Simulation summary

Ti2MnSe6 (C2/m), In substituting for Ti, 1 in 6 by DFT-HSE06 -> density of states within about 0.4 eV of the Fermi level 0.195 states/eV per atom, spin polarisation near the Fermi level 30.70 %, net spin moment of the cell 8.454 μB, largest spin moment on one atom 3.671 μB
C1 O1 Zr4 (Pnc2), neutral interstitial Zr, 24-atom supercell by HISS -> density of states within about 0.4 eV of the Fermi level 0.416 states/eV per atom
C2 Nb1 Ta1 Ti2 (P3m1), neutral interstitial Nb, 48-atom supercell by DFT-HSE06 -> density of states within about 0.4 eV of the Fermi level 0.458 states/eV per atom
Ge1 In1 La3 (Fmmm) by LAK -> density of states within about 0.4 eV of the Fermi level 0.753 states/eV per atom
HfRhGe (P31m), neutral Ge vacancy (next to 3 Hf and 6 Rh), 27-atom cell by DFT-HSE06 -> density of states within about 0.4 eV of the Fermi level 0.440 states/eV per atom
Cu2 Se3 Si1 (Imm2) by DFT (LDA) -> density of states within about 0.4 eV of the Fermi level 0.147 states/eV per atom
Sc1 Y1 Zn6 (P4/mmm), Hg atom occupying a Zn lattice site (next to 8 Zn), substitution level 1/24 by r2SCAN+SOC -> density of states within about 0.4 eV of the Fermi level 0.284 states/eV per atom
As2 Fe1 Zr1 (P4/nmm) by DFT-HSE06 -> density of states within about 0.4 eV of the Fermi level 0.281 states/eV per atom
Nb1 Pt1 S4 (P3̄m1), Br atom occupying a S lattice site (next to 3 Nb), substitution level 1/16 by DFT (LDA) -> density of states within about 0.4 eV of the Fermi level 0.343 states/eV per atom
N4 Ta2 Zr1 (Cmcm), As atom occupying a N lattice site (next to 4 Ta), with 12.5% arsenic by DFT-r2SCAN -> density of states within about 0.4 eV of the Fermi level 0.160 states/eV per atom
Fe3 Mn3 Sn2 (Pm) by OFR2 -> density of states within about 0.4 eV of the Fermi level 0.788 states/eV per atom, spin polarisation near the Fermi level 13.89 %, largest spin moment on one atom 2.200 μB
Ga2 S4 Sb1 (I4/m), As atom occupying a Sb lattice site, substitution level 1/4 by LAK (remark: doubtful: the average over energy may be far from the value at the Fermi level itself, and can even change the other way) -> density of states within about 0.4 eV of the Fermi level 0.379 states/eV per atom
ReWCr10 (P-1) by LAK -> density of states within about 0.4 eV of the Fermi level 0.694 states/eV per atom
Ba1 Ir1 Rh1 Sn2 (I4̄m2), Cs atom occupying a Ba lattice site, substitution level 1/5 by DFT-PBEsol -> density of states within about 0.4 eV of the Fermi level 0.399 states/eV per atom
Al5 Mo1 (C2/c), Ag atom occupying an Al lattice site (next to 10 Al and 2 Mo), substitution level 1/30 by r2SCAN+D3(BJ)-ATM -> density of states within about 0.4 eV of the Fermi level 0.191 states/eV per atom
Fe1 Mo1 Ti6 (I4/mmm) by r2SCAN+SOC -> density of states within about 0.4 eV of the Fermi level 1.296 states/eV per atom
Mo7 Nb1 (P4/mmm), vanadium atom occupying a Mo lattice site (site 1 of 4), substitution level 1/28 by DFT-r2SCAN -> density of states within about 0.4 eV of the Fermi level 0.489 states/eV per atom
MgIn5Se8 (I-4m2), neutral Se vacancy (next to 3 In and 1 Mg), 28-atom cell by DFT-PBEsol -> density of states within about 0.4 eV of the Fermi level 0.211 states/eV per atom
La3 Ni8 Y1 (Cm), neutral Ni-site vacancy (site 1 of 4), 36-atom supercell by DFT-HSE06 -> density of states within about 0.4 eV of the Fermi level 0.443 states/eV per atom
Ca2IrGaO6 (C2/m), Al substituting for Ga, 1 in 4 by DFT-r2SCAN -> density of states within about 0.4 eV of the Fermi level 0.319 states/eV per atom, spin polarisation near the Fermi level -80.06 %, net spin moment of the cell 7.999 μB, largest spin moment on one atom 0.937 μB
Bi1 Cu2 La5 (I4/mcm) by DFT-r2SCAN -> density of states within about 0.4 eV of the Fermi level 1.117 states/eV per atom
Hf2 Pt9 Sb1 (P4/mmm) by DFT-HSE06 -> density of states within about 0.4 eV of the Fermi level 0.264 states/eV per atom
Sb1 Sc5 Si2 (Fmmm), neutral Sb-site vacancy, 32-atom supercell by DFT-HSE06 -> density of states within about 0.4 eV of the Fermi level 0.931 states/eV per atom
Cr3 Nb2 Si1 (P6₃/mmc), As atom occupying a Si lattice site, substitution level 1/6 by DFT-r2SCAN -> density of states within about 0.4 eV of the Fermi level 0.521 states/eV per atom
C1 Mo1 Ti1 (R3m), neutral C-site vacancy (site 2 of 2), 24-atom supercell by r2SCAN+SOC -> density of states within about 0.4 eV of the Fermi level 0.693 states/eV per atom
Ir5 V3 (Amm2), Ag atom occupying an Ir lattice site (site 2 of 3), substitution level 1/20 by HISS (remark: doubtful: the cells may be in different spin or electronic states, so their differences needn't come from the stated change) -> density of states within about 0.4 eV of the Fermi level 0.418 states/eV per atom
K4 P2 Pt1 (R3̄m), Ba atom occupying a K lattice site (6-fold site), substitution level 1/16 by SG4 (remark: doubtful: a missing or small moment may come from starting with too little spin, or none) -> density of states within about 0.4 eV of the Fermi level 0.641 states/eV per atom
Fe6 Ge6 Sc1 (P6/mmm) by DFT-r2SCAN (remark: not the ground state) -> density of states within about 0.4 eV of the Fermi level 0.473 states/eV per atom, spin polarisation near the Fermi level -12.02 %, largest spin moment on one atom 2.461 μB; vs expt.: ordered moment = 1.52 μB (for Fe, 2 K, powder neutron diffraction)
Fe2 Sn1 U2 (P4/mbm), In atom occupying a Sn lattice site, with 16.7% indium by DFT-HSE06 (remark: doubtful: the average over energy may be far from the value at the Fermi level itself, and can even change the other way) -> density of states within about 0.4 eV of the Fermi level 0.566 states/eV per atom
BaY2S3 (P-3m1), Sc substituting for Y, 1 in 8 by HISS -> density of states within about 0.4 eV of the Fermi level 0.328 states/eV per atom
NbMo2CrN4 (P3m1), O substituting for N (next to 6 Mo), 1 in 16 by DFT-PBEsol -> density of states within about 0.4 eV of the Fermi level 0.537 states/eV per atom
As1 Au1 C2 Ta4 (P6̄m2), Sb atom occupying an As lattice site, substitution level 1/4 by DFT-PBEsol -> density of states within about 0.4 eV of the Fermi level 0.370 states/eV per atom